Simulation summary

DFT-HSE06 run on CuAu-ordered GaP₀.₅As₀.₅ in P-4m2, #115 finished: calculated bandgap = 1.92 eV [experimental value: GaP0.5As0.5 (alloy, F-43m): band gap = 2.0 eV (300 K)]
r2SCAN+rVV10 run on SrPd₂SiAs in I4mm, #107 finished: calculated bandgap = 0.00 eV
DFT-HSE06 run on HfAgZn₂ in Immm, #71 finished: calculated bandgap = 0.00 eV
HSEsol+SOC run on Li3ReO4 in I-42m, at 5 GPa finished: calculated bandgap = 1.84 eV
r2SCAN+D3(BJ) run on Ag₂ZnSiSSe₃ in Cm, #8, (100) in-plane biaxial strain of -0.8% finished: calculated bandgap = 1.06 eV
r2SCAN+SOC run on Sn₇Ge₃PbSi in P3m1, #156, at 3 gigapascals finished: calculated bandgap = 0.00 eV
DFT-r2SCAN run on SrMg₂H₆ in P4/mmm, #123, at 16 gigapascals finished: calculated bandgap = 3.09 eV
HISS run on ordered Hg₀.₄Zn₀.₆S₀.₆Te₀.₄ in R3m, #160 finished: calculated bandgap = 0.34 eV
MS0 run on MgCdHg₄Te₆ in P3m1, #156 finished: calculated bandgap = 0.00 eV
DFT-HSE06 run on Zr3S2Se4 in P3m1 finished: calculated bandgap = 1.03 eV
DFT-PBEsol run on cuprite copper(I) oxide finished: calculated bandgap = 0.56 eV [experimental value: band gap = 2.2 eV (cuprite)]
DFT-HSE06 run on CsYSe₂ in R-3m, #166, using the CsLaSe₂ cell parameters finished: calculated bandgap = 3.00 eV
DFT-HSE06 run on CaAgAs in I4/mmm finished: calculated bandgap = 0.00 eV
DFT-r2SCAN run on PtSn₂S₃Se₃ in P3m1, #156 finished: calculated bandgap = 0.45 eV
TM run on CuTaSn in P6₃/mmc, #194 finished: calculated bandgap = 0.00 eV
DFT-PBEsol run on YSc₂InN₄ in I4/mmm, #139, +2% uniaxial deformation along [110] finished: calculated bandgap = 0.56 eV
DFT-PBEsol run on kyawthuite (SbBiO4) in C2/c finished: calculated bandgap = 2.25 eV
B3LYP run on AlB₂N₃ in Cmc2₁, #36, (001) in-plane biaxial strain of +1% finished: calculated bandgap = 6.33 eV
BLYP run on Sc₈CoIr in P-1, #2 finished: calculated bandgap = 0.00 eV
HISS run on PbAl₄Sb₄S in R3m, #160 finished: calculated bandgap = 1.19 eV
DFT-r2SCAN run on DyWO₄ in Cmmm, #65 (remark: doubtful: the cells may be in different spin or electronic states, so their differences needn't come from the stated change) finished: calculated bandgap = 0.56 eV
DFT-r2SCAN run on Tl₂KGaF₆ in Fm-3m, #225 finished: calculated bandgap = 5.05 eV
AM05 run on MgAl2GeN4 in I-42m, +3% biaxial strain in the (100) plane finished: calculated bandgap = 2.89 eV
DFT-HSE06 run on LuInSe2 in R3m finished: calculated bandgap = 1.03 eV
HSE06+D3(BJ) run on Zr4Te3Se in I4mm finished: calculated bandgap = 0.00 eV
DFT-PBEsol run on ordered Si₀.₅Sn₀.₅ in Imm2, #44, -4.5% uniaxial deformation along [001] finished: calculated bandgap = 0.00 eV
HISS run on Ti4RuPd in P4/mmm, -1% biaxial strain in the (001) plane finished: calculated bandgap = 0.00 eV
DFT (LDA) run on ScInAlN3 in P3m1, +2% biaxial strain in the (0001) plane finished: calculated bandgap = 1.57 eV
DFT (LDA) run on BS (boron monosulfide) in Fmm2, #42 finished: calculated bandgap = 1.82 eV [experimental value: BS (rhombohedral layered r-BS, R-3m): band gap = 3.1 eV (powder, 300 K, UV-visible absorption spectroscopy)]
r2SCANh run on Ca2MgN2 in C2/m, +0.5% biaxial strain in the (001) plane finished: calculated bandgap = 1.18 eV
DFT-HSE06 run on AgAlS₂ (silver aluminium sulfide) in Pna2₁, #33 finished: calculated bandgap = 3.31 eV [experimental value: AgAlS2 (I-42d): band gap = 3.19 eV (the energy of the direct band-edge exciton, at 300 K, by thermoreflectance spectroscopy, on a single crystal)]
QSGW run on Ag₃AlGa₂O₆ in C2/m, #12, +2% uniaxial deformation along [001] finished: calculated bandgap = 3.07 eV